Simulation summary

| Compound | Symmetry | Case | observed | Functional | Result |
|---|---|---|---|---|---|
| CaLaIrSn | Pnma, #62 | - | - | r²SCAN | theoretical density 7.18 g/cc; E_compound − E_competing phases 215 meV atom⁻¹; E_coh 4.71 eV atom⁻¹; density of states at the Fermi energy 0.62 per eV per atom |
| MgHgTe2 | I-42d | (001) surface | - | r2SCAN+rVV10 | E_surf 0.40 J/m² |
| Ta₂Ru₈Al₇Si | Amm2, #38 | - | - | r²SCAN | theoretical density 9.21 g/cc; E_compound − E_competing phases 1 meV atom⁻¹; density of states at the Fermi energy 0.17 per eV per atom |
| AgTe(001) slab | P4̄2₁m, #113 | - | - | r2SCAN+D4 | workfunction 4.62 eV |
| Co₂Ni₂Cu | I4/mmm, #139 | - | - | r²SCAN | maximum local magnetic moment 1.99 μB; magnetisation μ_0M 1.06 T; magnitude of the spin polarisation P at the Fermi energy 58 %; energy change from FM to the most stable non-FM ordering 6 meV per magnetic atom |
| delta-BiB₃O₆ | - | - | BiB3O6 (C2): volume 11.13 Å³/atom (diffraction) | r2SCAN+rVV10 | cell volume per atom 8.7 Å3/atom |
| HfTa₃Ni₂(110) slab | Fmm2, #42 | nonmagnetic calculation | - | r²SCAN | E_surf 2.65 J/m² |
| La₃YO₆ | Ia3̄, #206 | - | - | HSE | calculated smallest direct band-gap energy E_g,dir 4.80 eV; theoretical density 5.75 g/cc; E_compound − E_competing phases 21 meV atom⁻¹ |
| Os₅Cu₂Zn₂H | P3̄m1, #164 | - | - | r²SCAN | cell volume per atom 12.8 Å3/atom |
| NaCdAlP₂ | P2/m, #10 | - | - | HSE | calculated smallest direct band-gap energy E_g,dir 2.02 eV |
| SiTe₃ | Pnma, #62 | - | - | r2SCAN+rVV10 | total magnetic moment per atom 0.00 μB/atom |
| YCuO₃ | P6₃cm, #185 | - | - | r2SCAN+U | theoretical density 5.44 g/cc; density of states at the Fermi energy 0.091 per eV per atom |
| MgFe₇Sc₁₅InS₃₂ | R3m, #160 | - | - | r²SCAN | maximum local magnetic moment 3.34 μB; magnetisation μ_0M 0.04 T; energy change from FM to the most stable non-FM ordering -12.4 meV per magnetic atom |
| Ca₂BCN | Cmcm, #63 | - | - | r²SCAN | total magnetic moment per atom 0.00 μB/atom |
| RbSc13Ti6S32 | P2/m | - | - | r2SCAN+rVV10, harmonic | softest optical mode frequency at the Γ point (r2SCAN, negative for an unstable mode) 51 1/cm; r2SCAN maximum zone-center phonon frequency without the nonanalytic correction 410 1/cm; minimum r2SCAN phonon frequency at cell-doubling zone-boundary points (negative if imaginary) 11 1/cm; largest imaginary phonon frequency (r2SCAN, given as negative, 0 if none) 0 1/cm; r²SCAN maximum phonon frequency ω_max 412 1/cm; mean vibrational frequency from the r²SCAN functional 231 1/cm |
| BaRh₂B₂(111) slab | Fddd, #70 | sites: 1 | - | RPA, on RPBE's structures | RPA adsorption energy of H -0.65 eV; RPA adsorption energy of N -1.14 eV; RPA adsorption energy of H relative to that of N 0.48 eV |
| ScW₃N₆ | P6₃/mcm, #193 | - | - | r²SCAN | total magnetic moment per atom 0.00 μB/atom |
| Hf₃Si₂As₄ | Pmmn, #59 | - | - | r²SCAN | theoretical density 9.18 g/cc; E_compound − E_competing phases 5 meV atom⁻¹; E_coh 5.22 eV atom⁻¹; density of states at the Fermi energy 0.26 per eV per atom |
| HgMoO₄ | C2/c, #15 | - | - | r2SCAN+D4 | bulk modulus K 78 GPa |
| V3RuPd4 | Pmmm | - | - | r²SCAN | theoretical density 9.91 g/cc; E_compound − E_competing phases 70 meV atom⁻¹; E_coh 4.84 eV atom⁻¹; density of states at the Fermi energy 0.75 per eV per atom |
| SmRu₂Si₂ | P4/nmm, #129 | - | - | r²SCAN | cell volume per atom 16.9 Å3/atom |
| La₄Zn₃O₄TeSe₂S₂ | I4̄m2, #119 | - | - | HSEsol | total magnetic moment per atom 0.00 μB/atom |
| LaB₂C₂ | P4/mbm, #127 | - | - | GGA-PBEsol | bulk modulus K 173 GPa |
| BaThRu₂Si₂ | Pmma, #51 | - | - | r²SCAN | formation enthalpy -0.68 eV atom⁻¹ |